triclinic Sb4Ta2O11 (space group P-1, No. 2), -1.5% biaxial strain in the (001) plane | MACE-MPA-0+D3(BJ) (machine-learned potential) | volume 14 Å³/atom
6H-SiC (space group P63mc) | DFT-r2SCAN | volume 10 Å³/atom; vs lab value: volume 10.36 Å³/atom (6-layer polytype, diffraction)
monoclinic benzene (C6H6) (space group P21/c, No. 14), at 4 GPa | rVV10 | volume 8 Å³/atom; vs lab value: C6H6 (P21/c) at ambient pressure: volume 8.51 Å³/atom (296 K, diffraction)
Sc3CoAg2 (space group P4/mmm), +2.25% biaxial strain in the (001) plane | PET-OMat-S (machine-learned potential) | volume 19 Å³/atom
tetragonal ordered In0.5Al0.5Ni (space group P4/mmm, No. 123) | DFT-r2SCAN | volume 13 Å³/atom
Sn2TiTe2Se4 (space group C2/m), -1% biaxial strain in the (001) plane | rev-vdW-DF2 | volume 27 Å³/atom
monoclinic Zn7S2Se2Te3 (space group C2/m, No. 12) | PET-OMat-S (machine-learned potential) | volume 21 Å³/atom
rhombohedral SrMg2Nb2O8 (space group R3m, No. 160) | DFT-HSE06 | volume 14 Å³/atom
orthorhombic C4H6I2N2Zn (space group Cmcm, No. 63), at 8 GPa | DFT (LDA) | volume 12 Å³/atom; vs lab value: C4H6I2N2Zn (Cmcm) at ambient pressure: volume 17.37 Å³/atom (220 K, diffraction)
Pb3ZrTiRuO9 (space group Amm2), -1.2% biaxial strain in the (100) plane | MACE-MPA-0 (machine-learned potential) | volume 13 Å³/atom
rhombohedral GdOH (space group R-3m, No. 166) | MACE-MPA-0 (machine-learned potential) | volume 13 Å³/atom
YNiCu (space group Pmma), +2% biaxial strain in the (100) plane | DFT-HSE06 | volume 18 Å³/atom
fcc elemental rhodium, +2% uniaxial strain along [110] | DFT-r2SCAN | volume 14 Å³/atom; vs lab value: unstrained Rh (Fm-3m): volume 13.75 Å³/atom (diffraction)
monoclinic WCo4Pd4 (space group Cm, No. 8) | DFT-r2SCAN | volume 13 Å³/atom
trigonal ordered ZrS1.25Se0.5Te0.25 (space group P3m1, No. 156) | GFN1-xTB (tight binding) (remark: doubtful: it relaxed to a cell whose proportions differ from the given one's by over 8%) | volume 22 Å³/atom
monoclinic KMn3O6 (space group C2/m, No. 12) | DFT-r2SCAN | volume 13 Å³/atom
monoclinic ZrTa5B6 (space group C2/m, No. 12) | SG4 | volume 12 Å³/atom
monoclinic ordered HfSn0.5Si0.5O4 (space group P2/m, No. 10) | DFT-PBEsol | volume 11 Å³/atom
orthorhombic ZrV2C (space group Cmcm, No. 63), -1.2% biaxial strain in the (010) plane | DFT-r2SCAN | volume 13 Å³/atom
Mg4Pt2GaSn (space group P-6m2) | DFT-PBEsol | volume 19 Å³/atom
orthorhombic Pd3Au2Al (space group Cmmm, No. 65), -2% biaxial strain in the (001) plane | DFT-PBEsol | volume 15 Å³/atom
orthorhombic ZrTa3Sn2 (space group Fmm2, No. 42) | DFT-r2SCAN | volume 20 Å³/atom
monoclinic Cs2CaCd2Te4 (space group C2/m, No. 12) | PET-OMat-S (machine-learned potential) | volume 40 Å³/atom
monoclinic CoPt3Ni4 (space group C2/m, No. 12) | DFT-r2SCAN | volume 13 Å³/atom